First-principles data

At the MACE-MPA-0 (machine-learned potential) level, TiFe₄Ir (F4̄3m) (uniaxial strain ∥ [001]: +2.4%, transverse dimensions constant) shows an energy difference ΔE with respect to the unstrained lattice of 5.640 meV atom⁻¹ and a uniaxial stress (+ tensile, − compressive) of 5.879 GPa.
At the r2SCAN level, palmierite-type Sr₃V₂O₈ (uniaxial strain ε = -1.5% along [11̄00]) (remark: doubtful) shows a directional harmonic mean hole mass ⟨1/m_h*⟩⁻¹ of 2.091 m₀.
According to r²SCAN+D3(BJ), C4H3BrN2 (P21/c) (at 1 GPa) has an a of 6.020 Å, a b-axis length of 12.28 Å, a c-axis length of 6.814 Å, a crystallographic density D_x of 2.330 g/cc, an average nearest-neighbour interatomic distance of 1.244 Å and a smallest first-neighbour distance of hydrogen of 1.084 Å. As measured, C4H3BrN2 (P21/c) has a = 6.137 Å (single crystal, 193 K, single-crystal X-ray diffraction, on the paper's own axes).
At the AM05 level, Sc4Ir3 (R-3m) shows a calculated E_g of 0.00 eV.
At the r2SCAN level, Mg₂PbZnTe₄ (Pm) shows a strong optical absorption onset E_onset at 10 μm⁻¹ of 2.228 eV, a reflectance R at λ = 589 nm of 30.86 %, an optical constant n at 589 nm of 3.462, an extinction coefficient k at 589 nm of 0.343, an optical constant n at 193 nm of 1.520 and an extinction coefficient k at 193 nm of 2.176.
At the PBEsol level, ordered Sn₀.₂Ge₀.₈Se₀.₆Te₀.₄ (I4mm) (-2% (110) biaxial strain) shows an atomic volume of 23.8 Å3/atom.
At the LDA level, YMn₂C₂ (I4/mmm) (magnetic moments reversed on every other (100) plane) shows a magnetic moment of 0.00 μB/atom.
At the r²SCAN+D3(BJ) level, C₄H₁₂P₁₀S₈ (P1̄) shows a lowest q = 0 optical phonon frequency ν_opt (minus sign if imaginary) of 21.11 cm^-1.
At the r2SCAN level, tetragonal BaWO₄ (+2% (100) biaxial strain, out-of-plane dimension fixed) shows an energy difference ΔE with respect to the unstrained lattice of 4.631 meV atom⁻¹ and a mean in-plane stress σ_∥ (positive = tensile) of 2.489 GPa.
At the SOGGA level, ordered In₀.₂₅Ga₀.₇₅As₀.₇₅Sb₀.₂₅ (P3m1) shows an E_f of -0.16 eV per atom.
According to PBEsol, Ru₄IrCo (P3m1) (uniaxial strain ε = -1.6% along [112̄0]) has a DOS within ~0.2 eV of E_F of 0.883 states/eV per atom, a spin polarization near the Fermi level of -3.59 %, a largest local magnetic moment (spin contribution) of 1.239 μB, an energy difference ΔE with respect to the unstrained lattice of 5.785 meV atom⁻¹ and a uniaxial stress (+ tensile, − compressive) of -8.931 GPa.
According to r2SCAN, Pb₅CdSe₃S₃ (P4/mmm) has a directional harmonic mean hole mass ⟨1/m_h*⟩⁻¹ of 0.149 m₀, a VRH shear modulus G of 26.85 GPa, a VRH Young's modulus of 68.81 GPa, an elastic stiffness constant C11 of 91.66 GPa and an elastic stiffness constant C12 of 51.45 GPa.
At the TASK level, Li2SnBr6 (P-31m) (remark: doubtful) shows an average electron effective mass of 0.88 m₀.
According to BEEF-vdW, Ge2S3H2 (R-3) (+1.5% biaxial strain in the (0001) plane) has a calculated E_g of 2.61 eV.
According to HSE06, Cs₂PbZn₂S₄ (C2/m) (+0.8% (001) biaxial strain) has a calculated E_g of 2.32 eV.
At the HSE06 level, ordered In₀.₈Al₀.₂N (Cm) (-1.5% (001) biaxial strain) shows a calculated E_g of 1.12 eV.